Simulation summary

hafnium disulfide (HfS2) (P42/nmc) / GW (G0W0@LDA) / calculated band gap: 1.41 eV [experiment: HfS2 (P-3m1): band gap = 2.06 eV (an indirect gap, at 20 K, by optical transmittance and thermoreflectance, on a single crystal)]
hexagonal lanthanum oxide (P-3m1), -1% [0001] uniaxial strain / DFT (PBE) (remark: doubtful) / electron band mass: 1.48 mₑ
AuAgB2C2 (P-3m1), biaxial ε∥ = -1%, (0001) plane / rev-vdW-DF2 / average DOS within approximately ±0.2 eV of the Fermi level: 0.242 states/eV per atom / strain energy: 4.480 meV/atom / average of the two in-plane principal stresses (tension taken as positive): -6.581 GPa
Cd3MnAs2I2 (P3m1), +2% uniaxial strain along [1-100] / DFT (PBEsol) / mean atomic volume: 32.1 Å3/atom
CuAgIr (P3m1) / DFT (PBEsol) / ρ_calc: 14.35 g/cm^3 / mean distance to the closest neighbouring atom: 2.624 angstrom / lattice constant a: 2.702 angstrom / lattice parameter c: 6.657 angstrom / mean bond length between the Ir site and its 12 nearest neighbours: 2.715 angstrom
VCr3Tl2O8 (R-3m) / PBE+U / mean atomic volume: 13.0 Å3/atom
GaFe3P (Pm-3m) / DFT (PBE) / average DOS within approximately ±0.2 eV of the Fermi level: 0.530 states/eV per atom / spin polarization near EF: -10.48 % / largest on-site spin moment: 2.143 μ_B
ordered GaAs0.25Sb0.75 (P-43m) / DFT (PBEsol) (remark: doubtful) / average DOS within approximately ±0.2 eV of the Fermi level: 0.023 states/eV per atom
lanthanum arsenide (LaAs) (P63/mmc), starting prototype: wurtzite / RPBE / compression modulus: 47 GPa [experiment: LaAs (Fm-3m): bulk modulus = 92 GPa]
Co12Ta2P7 (P-6) / WC / average DOS within approximately ±0.4 eV of the Fermi level: 0.858 states/eV per atom / largest on-site spin moment: 0.451 μ_B
ordered Ga0.25Al0.75As0.75Sb0.25 (Cm), strained +4.5% in shear between [001] and [010] / DFT-LDA / electron band mass: 0.31 mₑ
ordered Cs0.5K0.5GeBr3 (Pm), under uniaxial strain of -3% in the [100] direction, other dimensions fixed / DFT (PBEsol) / calculated min. direct gap: 2.868 eV